Calculated properties

DFT-HSE06 run on KClO₃ (R3m) finished: V/N = 17.5 Å³ per atom; vs experiment: KClO3 (P21/m): volume 17.05 Å³/atom (diffraction)
r²SCAN with spin-orbit coupling run on K₂PdBr₄ (P4/mmm) finished: spin splitting at the bottom of the conduction band with the r2SCAN meta-GGA = 0.000 meV, VBM spin splitting (r2SCAN) = 0.000 meV, r²SCAN linear spin-splitting constant α_CBM = 0.00 eV Å, VBM k-linear spin-splitting strength (r2SCAN+SOC) = 0.00 eV Å, valley splitting at the valence band maximum (r2SCAN) = 0.000 meV
GW (G₀W₀@r²SCAN) run on ScFe₂P (Fm3̄m), start: r²SCAN finished: computed band gap = 0.88 eV
r²SCAN+rVV10 run on SiCH₂Br₂ (C2/m) finished: magnetic moment = 0.00 Bohr magnetons per atom
rev-vdW-DF2 run on Ba₅O₄S (C2/m) finished: mass density = 5.57 g/cm³
r²SCAN+rVV10 run on AlVO₄ (Pc) finished: V/N = 9.5 Å³ per atom
G₀W₀@r²SCAN run on La₂O₂Te (I4/mmm), start: r²SCAN finished: lowest direct E_g^QP (G0W0 from r2SCAN) = 3.92 eV, ΔE_g (direct minus fundamental, G0W0 from r²SCAN) = 0.58 eV
DFT-r2SCAN run on BaCaO₂ (P4/mmm) finished: mass density = 4.82 g/cm³, formation energy with respect to competing phases = 208 meV atom⁻¹, cohesive energy per atom = 5.23 eV atom⁻¹
DFT-PBEsol run on AcRh₂ (Fd3̄m) finished: V/N = 19.2 Å³ per atom
a learned potential, which relaxed it where DFT didn't run on MgPdZnGe (F4̄3m) finished: equilibrium volume predicted by a machine-learned interatomic potential = 15.61 Å³ per atom, formation energy (MLIP relaxation, no DFT) = -0.254 eV atom⁻¹, ML-predicted energy above hull at the ML-relaxed geometry = 201 meV atom⁻¹
DFT-HSE06 run on BaInGeH (P3m1) finished: computed E_g^dir = 0.83 eV, mass density = 5.67 g/cm³, formation energy with respect to competing phases = -32 meV atom⁻¹
DFT-HSE06 run on cubic perovskite AgMgF₃ finished: V/N = 12.3 Å³ per atom